First-principles data

DFT (r2SCAN) gives kyanite (Al₂SiO₅) a calculated Eg (direct) of 6.74 eV. Measurements on it find a band gap of 9.4 eV (kyanite, 300 K, normal-incidence specular reflectance).
hybrid DFT (HSE06) predicts that Cs₄RbAu₅ (No. 123) has a calculated Eg (direct) of 1.75 eV and a calculated Eg^SOC of 0.94 eV.
r2SCAN+rVV10 predicts that TaBF₈ (No. 12) has a calculated Eg (direct) of 6.14 eV.
hybrid DFT (HSE06) predicts that KV3O8 (P21/m) has a calculated Eg (direct) of 3.35 eV. When KV3O8 (P21/m) is measured, the smallest direct gap is 2.23 eV (powder, diffuse reflectance).
hybrid DFT (HSE06) predicts that K₃AlGe₂Ta₄O₁₇ (No. 12) has a calculated Eg (direct) of 3.95 eV.
hybrid DFT (HSE06) gives LiScO2 (R-3m) a calculated Eg (direct) of 6.52 eV.
hybrid DFT (HSE06) gives Ni₂HfO₅ (No. 55) a calculated Eg (direct) of 1.96 eV and a ρ_calc of 8.01 g/cm³.
hybrid DFT (HSE06) gives NaAg₂F₆ (No. 15) a calculated Eg (direct) of 1.27 eV.